DFT results

When SnS (Pnma) is calculated with LDA, the bulk modulus is 43 GPa. When it is measured, the bulk modulus is 38.68 GPa (polycrystal, 97% dense, ultrasonic speeds).